PtF5 (P21/c): calculated and measured properties

Volume. Calculations give 12.52 Å³/atom with r2SCAN+rVV10. In the lab it is 14.00 Å³/atom (293 K, diffraction).